First-principles data

crystal	symmetry	system	method	remark	result	experiment
FeRuZrSi	F4̄3m, cubic	-	B1WC	-	calculated direct gap E_g,dir 1.527 eV	-
C₆H₁₀N₂₂O₄	P1̄, triclinic	-	mBJ	-	calculated direct gap E_g,dir 3.624 eV	-
Cd₂AgCu₃Si₂Te₈	C2, monoclinic	-	HSE06	-	calculated direct gap E_g,dir 1.227 eV	-
Ga4AlInN6	R3	-	LMBJ	-	calculated direct gap E_g,dir 2.927 eV	-
Zn₆Cd₃MgS₁₀	Pm, monoclinic	-	revPBE0	-	calculated direct gap E_g,dir 3.477 eV	-
Ti₂SrYbO₆	I4̄2m, tetragonal	P = 4 GPa	HSE06	4f levels left out	calculated direct gap E_g,dir 3.905 eV	-
Zn₂Pb₄S₃Se₃	C2/m, monoclinic	-	SOGGA	doubtful: the gap is so narrow that the bands may be crossed or inverted	calculated direct gap E_g,dir 0.268 eV	-
CdLi₂GeSe₃Te	Cm, monoclinic	-	optB88-vdW	-	calculated direct gap E_g,dir 1.024 eV	-
Pb₂Rb₂AsP	R3m, rhombohedral	-	vdW-DF2	-	calculated direct gap E_g,dir 0.704 eV	-
C10H8N2S2	P21/c	at 4.5 GPa	HSE06+D3	-	calculated direct gap E_g,dir 3.480 eV	-
TiO₂	Cmc2₁, orthorhombic	-	GGA-PBEsol	-	calculated direct gap E_g,dir 3.371 eV	TiO2 (anatase, I41/amd): smallest direct gap 3.5 eV
IrN2	P21/c	-2.25% biaxial strain in the (100) plane, other dimensions held	GLLB-SC	-	calculated direct gap E_g,dir 1.261 eV	-
Be₃SnS₃Se	Pmm2, orthorhombic	-	LDA	doubtful: the gap is so narrow that the bands may be crossed or inverted	calculated direct gap E_g,dir 0.837 eV	-
palmierite-type Nb₂Ba₃O₈	R3̄m, rhombohedral	+1% biaxial strain parallel to (0001)	HSE06	-	calculated direct gap E_g,dir 6.196 eV	-
Cd₃HgS₃Te	P3m1, trigonal	-	ωB97X	-	calculated direct gap E_g,dir 4.329 eV	-
GaYSc₅N₇	R3m, rhombohedral	-	HSE06	-	calculated direct gap E_g,dir 2.131 eV	-
Ba2BiTaO6	C2/m	-4.5% uniaxial strain along [010], other dimensions held	PBE0	-	calculated direct gap E_g,dir 3.995 eV	Ba2BiTaO6 (R-3): band gap 3.2 eV (film, 40 nm, optical absorption)
Ag4CdHgBr8	Amm2	-	HSE06	-	calculated direct gap E_g,dir 2.369 eV; median optical excitation energy 8.417 eV	-
Al₃ScN₄	R3m, rhombohedral	-	DD-r2SCANH	-	calculated direct gap E_g,dir 5.110 eV	-
SnMg₂GeO₆	C2/m, monoclinic	-	HSE06	-	calculated direct gap E_g,dir 4.279 eV	-
Bi₂Sr₅OSe	P4/mmm, tetragonal	-	HSE06	-	calculated direct gap E_g,dir 1.444 eV; modulus of rigidity (Hill average) 27.26 GPa; Hill Young's modulus E_H 66.82 GPa; c11 82.09 GPa; c12 19.10 GPa; c13 20.98 GPa	-
GaZn₂AgSe₄	Pm, monoclinic	-	HSE06	-	calculated direct gap E_g,dir 0.572 eV	-
C10H6O6	C2/c	at 3 GPa	r2SCAN+D4	-	calculated direct gap E_g,dir 2.334 eV	-
C₁₈H₈N₄O₂	P2₁/c, monoclinic	P = 1 GPa	DSH	-	calculated direct gap E_g,dir 2.977 eV	-